Simulation summary

| Crystal | Symmetry | Theory | Volume per atom [Å3/atom] | experiment |
|---|---|---|---|---|
| CsCl-type YCu | - | BLYP | 21.9 | - |
| rock salt TiC | - | PBEsol, at 300 K with vibrations, on the crystal relaxed again in that | 10.0 | volume = 10.13 Å³/atom (diffraction) |
| willemite (Zn2SiO4) | - | RPBE | 13.3 | volume = 12.46 Å³/atom (diffraction) |
| Ti3SiC2 MAX phase | - | B3LYP | 12.2 | volume = 12.06 Å³/atom (diffraction) |
| NaCl-type NaBr | - | revTPSS | 26.9 | volume = 26.65 Å³/atom (305 K, diffraction) |
| LaCuOTe | P4/nmm, tetragonal | LDA | 19.0 | - |
| B1 RbH | - | r2SCANh | 27.1 | volume = 27.35 Å³/atom (298 K, diffraction) |
| 1T-SnSe2 | - | HSE06+D3 | 24.6 | volume = 25.64 Å³/atom (diffraction) |